Computed values

* SnSi3 (space group R3m), +1% uniaxial strain along [11-20]: DFT-PBEsol mean transverse strain -0.242 %
* Zr6GaSn (space group P-6m2): DFT-PBE lattice constant a 6.225 Å, lattice constant c 5.131 Å, density 7.096 g/cm³, mean distance to the nearest neighbour 3.075 Å, shortest distance from Ga to its first shell of neighbours 3.111 Å, longest distance from Ga to its first shell of neighbours 3.112 Å
* monoclinic Bi4 Ga7 Ni1 O18 (space group P2): PBE+U formation energy -1.96 eV/atom
* trigonal Cu2 In1 O4 Sc1 (space group P-3m1), (0001) in-plane biaxial strain of -3%: DFT-r2SCAN (remark: doubtful) energy relative to the unstrained cell 18.20 meV/atom
* MnPtCo2Ni4 (space group Pmm2): PET-OMat-S (machine-learned potential) bulk modulus 170 GPa
* ZnGeN2 (space group P-6m2), at 4 GPa: PBE+D3(BJ) density of states within about 0.2 eV of the Fermi level 0.320 states/eV per atom
* monoclinic Be3 O3 S1 Zn1 (space group Pm): SevenNet-0 (machine-learned potential) shear modulus (Hill average) 57.22 GPa, Young's modulus (Hill average) 145.2 GPa
* trigonal Hf1 N3 Zr2 (space group P-3m1), +1% uniaxial deformation along [11-20]: DFT-r2SCAN theoretical band gap 0.00 eV
* calcite-type GaBO3, (0001) in-plane biaxial strain of +1.2%: GLLB-SC theoretical smallest direct gap 6.482 eV
* L10 CoPt: DFT-r2SCAN density of states within about 0.2 eV of the Fermi level 0.736 states/eV per atom, mean Fermi velocity 4.694 10⁵ m/s, spin polarisation near the Fermi level -59.60 %, largest spin moment on one atom 2.139 μB; vs measured: ordered moment = 1.7 μB (for Co, on a powder)
* orthorhombic O1 Sn1 (space group Pmn21): SevenNet-0 (machine-learned potential) (remark: doubtful: it includes the strain energy of another functional's geometry) formation energy -1.24 eV/atom; vs measured: O1 Sn1 (P4/nmm): formation enthalpy = -285.8 kJ/mol (298 K)
* rhombohedral Ag1 Nb1 O3 (space group R3c): LDA+U hole mass (harmonic mean over directions) 1.682 m_e